Calculated properties

LDA run on AgLiS [Cmcm, no. 63], (100) surface, slab thickness = 4.5 Å finished: electron affinity = 3.47 eV
PBEsol+D3 run on monoclinic InSe, atomically thin sheet, 2L finished: electron affinity = 4.08 eV; vs experiment: InSe (layered, R3m): electron affinity 4.45 eV (few layers)
WC run on wurtzite InAs [P63mc], (10-10) surface, 7.5 Å film finished: electron affinity = 4.01 eV; vs experiment: InAs (cubic, F-43m): electron affinity 4.9 eV
PBEsol run on Cd4SSeTe2 [Cm], (010) surface, 11.0 Å film finished: electron affinity = 4.25 eV
PBE run on SiGe [Pmma, no. 51], (100) surface, H-terminated 9.9 Å slab finished: electron affinity = 3.44 eV
RPBE run on O3-NaScO₂ [R-3m, no. 166], (11-20) surface, slab thickness = 9.4 Å finished: electron affinity = 0.69 eV
r2SCAN run on HfSnO₄ [Pnc2, no. 30], (010) surface, slab thickness = 9.8 Å finished: electron affinity = 4.99 eV
HSE06@PBE run on ZrSe₂ [Pca2₁, no. 29], (100) surface, slab thickness = 6.7 Å finished: electron affinity = 2.86 eV; vs experiment: ZrSe2 (P-3m1): electron affinity 5.02 eV ((001) face, photoemission threshold minus known band gap)
HSE03 run on chalcopyrite CuGaTe₂ [I-42d, no. 122], (110) surface, slab thickness = 8.5 Å finished: electron affinity = 3.67 eV
PBE run on quartz (SiO₂) [P3₁21, no. 152], (10-10) surface, slab thickness = 7.2 Å finished: electron affinity = 5.44 eV; vs experiment: SiO2 (amorphous): electron affinity 0.9 eV (298 K)
rev-vdW-DF2 run on HfPtS2Se2 [Pm], sheet, 2 layers (remark: doubtful) finished: electron affinity = 5.74 eV
rVV10 run on 3R-MoSSe [R3m], sheet, 1 layer (remark: doubtful) finished: electron affinity = 3.77 eV